DFT results

With PBEsol, we obtain for Br4Na2Zn [No. 62] ((001) biaxial strain, ε = +1.6%) a cell volume per atom of 30.0 Å^3/atom. In the lab, unstrained Br4Na2Zn (Pnma) shows a volume of 29.81 Å³/atom (diffraction).

Calculations on Fe2MnSi [No. 166] ((11-20) biaxial strain, ε = -3%) with CHGNet 0.3.0 (machine-learned potential) yield a cell volume per atom of 10.6 Å^3/atom. As measured, unstrained Fe2MnSi (Fm-3m) has a volume of 10.92 Å³/atom (diffraction).